Calculated properties

* rhombohedral HgCdSeTe [R3m]: GGA-PBE formation enthalpy -0.38 eV atom⁻¹
* cubic Pb2FeTaO6 (lead iron tantalate) [Fm-3m]: GGA-PBE (remark: not the ground state; doubtful: it includes the strain energy of another functional's geometry) formation enthalpy -1.70 eV atom⁻¹
* Tl3AsSe3 [R3m]: WC formation enthalpy -0.25 eV atom⁻¹
* orthorhombic ordered W0.5Mo0.5O3 [Amm2]: DFT-LDA (remark: doubtful: it includes the strain energy of another functional's geometry) formation enthalpy -2.27 eV atom⁻¹
* Ti5Pd3Si8 [Pm]: MACE-MPA-0 (machine-learned potential) formation enthalpy -0.54 eV atom⁻¹
* trigonal Cs2ZrF6 (cesium hexafluorozirconate) [P-3m1]: DFT-LDA formation enthalpy -3.66 eV atom⁻¹
* orthorhombic ordered Hf0.75Zr0.25N [Imm2]: MACE-MPA-0 (machine-learned potential) formation enthalpy -1.76 eV atom⁻¹
* orthorhombic Ti3Co2NiSi3 [Amm2]: MACE-MPA-0 (machine-learned potential) formation enthalpy -0.80 eV atom⁻¹
* monoclinic Ta3NbN4O4 [Cm]: GGA-PBEsol (remark: doubtful: it includes the strain energy of another functional's geometry) formation enthalpy -1.91 eV atom⁻¹
* monoclinic Cd3ZnSeSTe2 [Cm]: GGA-PBE formation enthalpy -0.53 eV atom⁻¹
* monoclinic BiInSe3 [C2/m], sheet, 1L nanosheet: DFT-LDA formation enthalpy -0.37 eV atom⁻¹
* trigonal Pt3Se4Te2 [P3m1], sheet, 1L nanosheet: r²SCAN (remark: doubtful: it includes the strain energy of another functional's geometry) formation enthalpy -0.39 eV atom⁻¹
* CaMnCoP2 [I-4m2]: rev-vdW-DF2 (remark: doubtful: it includes the strain energy of another functional's geometry) formation enthalpy -0.90 eV atom⁻¹
* orthorhombic Hf2Ti4SiGeO16 [I222]: GGA-PBE formation enthalpy -2.90 eV atom⁻¹
* orthorhombic TiSi (titanium monosilicide) [Cmmm]: DFT-LDA formation enthalpy -0.63 eV atom⁻¹ [experiment: TiSi (orthorhombic, Pnma): formation enthalpy = -39.2 kcal/mol]
* monoclinic Ta3Co8Al [C2/m]: RPBE (remark: doubtful: it includes the strain energy of another functional's geometry) formation enthalpy -0.25 eV atom⁻¹
* rhombohedral Ag3SbSe3 [R3c]: LAK (remark: doubtful: it includes the strain energy of another functional's geometry) formation enthalpy -0.23 eV atom⁻¹
* Hf3Ti3Mo2N4 [C2]: optB88-vdW (remark: doubtful: it includes the strain energy of another functional's geometry) formation enthalpy -1.24 eV atom⁻¹
* monoclinic Cd3Se2S [Cc]: r²SCAN formation enthalpy -0.78 eV atom⁻¹
* monoclinic HfSnSe2Te2 [Pm]: PBE+D3(BJ) formation enthalpy -0.62 eV atom⁻¹
* monoclinic Sn3Ge3Se2STe3 [Cm]: GGA-PBE (remark: doubtful: it includes the strain energy of another functional's geometry) formation enthalpy -0.23 eV atom⁻¹
* tetragonal SiGe5 [I-4m2]: GGA-PBE (remark: doubtful: it includes the strain energy of another functional's geometry) formation enthalpy 0.03 eV atom⁻¹
* FeCo2Ni5 [Pm]: vdW-DF-cx (remark: doubtful: it includes the strain energy of another functional's geometry) formation enthalpy -0.02 eV atom⁻¹
* orthorhombic In2Al3PAs4 [Imm2]: PET-OMAD-S+D3(BJ) (machine-learned potential) formation enthalpy -0.27 eV atom⁻¹
* hexagonal BaSrH3NSe6 [P-62c]: GGA-PBE formation enthalpy -0.46 eV atom⁻¹
* cubic gallium nitride: r2SCAN+SOC (remark: doubtful: it includes the strain energy of another functional's geometry) formation enthalpy -0.65 eV atom⁻¹ [experiment: GaN (P63mc): formation enthalpy = -130 kJ/mol, or -0.67 eV per atom (a quantity whose measured values have been debated)]
* E-phase TiNiSi: DFT-LDA (remark: doubtful: it includes the strain energy of another functional's geometry) formation enthalpy -0.90 eV atom⁻¹
* monoclinic CaHfCu7Hg3 [Pm]: GGA-PBEsol formation enthalpy -0.03 eV atom⁻¹
* cubic ordered Sn0.375Si0.625 [P-43m]: r²SCAN formation enthalpy 0.15 eV atom⁻¹
* GdFe2Ge2 [I4/mmm]: MACE-MPA-0 (machine-learned potential) (remark: doubtful: it relaxed to a cell whose proportions differ from the given one's by over 8%) formation enthalpy -0.45 eV atom⁻¹
* orthorhombic silver(II) fluoride: PBEsol+D3(BJ) (remark: doubtful: it includes the strain energy of another functional's geometry) formation enthalpy -1.02 eV atom⁻¹ [experiment: formation enthalpy = -360.1 kJ/mol (at 298 K, from a thermochemical table)]
* orthorhombic TaTi3Zn2Si2 [Fmm2]: MACE-MPA-0 (machine-learned potential) formation enthalpy -0.37 eV atom⁻¹